## Mn3GaC (space group No. 221)
DFT (r2SCAN) results
volume: 12.6 Å³ per atom
experiment: volume 11.83 Å³/atom (diffraction)